* L12 FeNi₃ (space group Pm3̄m), +3% biaxial strain in the (111) plane: HSE mean atomic volume 11.8 Å^3/atom [measured: unstrained FeNi3 (Pm-3m): volume 11.14 Å³/atom (diffraction)]
* trigonal Nb₁₀Pb₇ (space group P3̄1m), -2.4% biaxial strain in the (0001) plane, other dimensions held: GGA-PBEsol D(E) averaged from about 0.4 eV below to about 0.4 eV above EF 0.657 states/eV per atom, ΔE vs. the undeformed cell 24.07 meV atom⁻¹, mean in-plane normal stress in the tension-positive convention -8.314 GPa
* W2CoPtNi2 (space group P4mm): HSE D(E) averaged from about 0.2 eV below to about 0.2 eV above EF 0.414 states/eV per atom, spin polarisation near the Fermi level 2.23 %, highest spin moment of any atom 1.999 μ_B
* Sn5Si10C (space group P3m1): vdW-DF2 D(E) averaged from about 0.4 eV below to about 0.4 eV above EF 0.158 states/eV per atom
* monoclinic PtS₄Ta (space group P2/m), at 0.5 GPa: HSE06+D3(BJ) D(E) averaged from about 0.2 eV below to about 0.2 eV above EF 0.430 states/eV per atom
* triclinic Cl₂P (space group P1̄): vdW-DF-C09 formation enthalpy -0.78 eV atom⁻¹
* tetragonal Ag₃CuS₂ (space group I4₁/a): r2SCAN+D4 (remark: doubtful) harmonic mean of the directional hole effective masses 0.737 mₑ
* rhombohedral Pd₃Si₄ (space group R3̄m): vdW-DF-cx (remark: doubtful: it includes the strain energy of another functional's geometry) formation enthalpy -0.28 eV atom⁻¹
* orthorhombic F (space group Cmce), at 8 GPa: r2SCAN+D3(BJ) mean atomic volume 10.1 Å^3/atom
* monoclinic Pb₃SnTe₄ (space group C2/m), +0.5% biaxial strain in the (001) plane: MS2 (remark: doubtful) electron effective mass 0.13 mₑ
* monoclinic CaCu₄O₆Pb (space group P2₁/m): r²SCAN (remark: doubtful: the k-mesh, or the interpolation on it, may be too coarse) bulk modulus 68 GPa
* orthorhombic ordered In₀.₅Ga₀.₅S₀.₅Te₀.₅ (space group Ima2), at 4.5 GPa: r²SCAN mean atomic volume 24.3 Å^3/atom
* trigonal ordered Zn₀.₃₇₅Hg₀.₆₂₅Se₀.₅Te₀.₅ (space group P3m1), Cm order with 50% unlike pairs: SOGGA11 mean atomic volume 32.4 Å^3/atom
* Ta3SBr7 (space group Cm), +3% uniaxial strain along [010]: OFR2 median of the energy distribution of optical transitions 4.746 eV
* trigonal As₄B₈N₃Sb (space group P3m1): MACE-MPA-0 (machine-learned potential) lowest optical phonon frequency at Γ (imaginary shown as negative) -59.15 cm-1
* C16H15 (space group P-1): rVV10 mean atomic volume 8.6 Å^3/atom
* mu-Co₆Ta₇, +1% biaxial strain in the (0001) plane, other dimensions held: SevenNet-l3i5 (machine-learned potential) ΔE vs. the undeformed cell 4.437 meV atom⁻¹, mean in-plane normal stress in the tension-positive convention 4.811 GPa
* monoclinic Ca₂Cd₃Cu₂ (space group C2/m), +1.6% biaxial strain in the (001) plane: r²SCAN lattice parameter along the a axis 10.41 Å, lattice parameter b 4.428 Å, cell length c 7.411 Å, mass density 5.845 g/cm³, mean distance to the closest neighbouring atom 2.782 Å, minimum first-shell distance around Cd 2.687 Å
* RbAuTeSe2 (space group C2/c): GGA-PBEsol lowest optical phonon frequency at Γ (imaginary shown as negative) 23.47 cm-1
* orthorhombic Br₃NbO (space group Aem2): r2SCAN+D3(BJ) mass density 3.587 g/cm³, mean distance to the closest neighbouring atom 2.183 Å, lattice parameter along the a axis 8.264 Å, lattice parameter b 13.95 Å, cell length c 5.601 Å, mean first-shell distance ⟨R⟩ for the Nb site 1.774 Å
* triclinic C₁₂H₁₀Cl₂ZnN₂O₄ (space group P1̄): HSE06+D3 calculated electronic band gap 3.67 eV
* trigonal GeSiTa (space group P3₁12), -1.6% uniaxial strain along [0001]: GGA-PBEsol D(E) averaged from about 0.2 eV below to about 0.2 eV above EF 0.341 states/eV per atom, ΔE vs. the undeformed cell 5.356 meV atom⁻¹, uniaxial stress (+ tensile, − compressive) -7.315 GPa
* Ta5Nb3 (space group P4/mmm), +0.75% biaxial strain in the (001) plane: SevenNet-l3i5 (machine-learned potential) mean atomic volume 18.4 Å^3/atom
* hexagonal Rh₃Ta (space group P6₃/mmc), on the lattice of TaCo3: GGA-PBEsol elastic tensor component C33 1247 GPa, elastic tensor component C44 262.2 GPa, Poisson's ratio (Voigt–Reuss–Hill average) 0.314, aggregate compressional wave velocity VP 7.918 km s⁻¹, vt (polycrystal) 4.122 km s⁻¹, elastic Debye temperature θD 607.5 K
* orthorhombic Bi2Se3 (space group Pnma), -0.75% biaxial strain in the (001) plane: GW (G0W0@r2SCAN) calculated electronic band gap 1.49 eV [measured: unstrained Bi2Se3 (rhombohedral, R-3m): band gap 0.3 eV (single crystal)]
* cubic NNi₈ (space group Fm3̄m), spins alternating (111) planes: GGA-PBEsol mass density 8.911 g/cm³, mean distance to the closest neighbouring atom 1.983 Å
* tetragonal As₄BeCdGe₂ (space group I4̄2m): r²SCAN formation enthalpy -0.15 eV atom⁻¹
* orthorhombic AgC₂N₃ (space group Pnma), -2.4% biaxial strain in the (100) plane: r²SCAN harmonic mean of the directional hole effective masses 1.217 mₑ, ΔE vs. the undeformed cell 1.829 meV atom⁻¹, mean in-plane normal stress in the tension-positive convention -0.587 GPa
* SeSnTe, 2D slab: r2SCAN+rVV10 lattice parameter along the a axis 3.958 Å, mean distance to the closest neighbouring atom 2.812 Å, vertical height h between the lowest and highest atoms 10.08 Å, minimum first-shell distance around Se 2.759 Å, longest Se bond length in the first coordination shell 2.759 Å
* orthorhombic AgCd₂GaO₄ (space group Fmm2): SCAN+rVV10 reflectance (589 nm) 13.64 %, real refractive index (589 nm) 2.049, extinction coefficient at 589 nm 0.440, real refractive index (193 nm) 1.925, extinction coefficient at 193 nm 0.599
* orthorhombic AlCdNO (space group Pmc2₁), on the lattice of ZnAlNO: TASK electron effective mass 0.30 mₑ
* monoclinic Ni₂O₇V₂ (space group C2/c): HSE12s (remark: not the ground state) magnetization M 0.36 μB per atom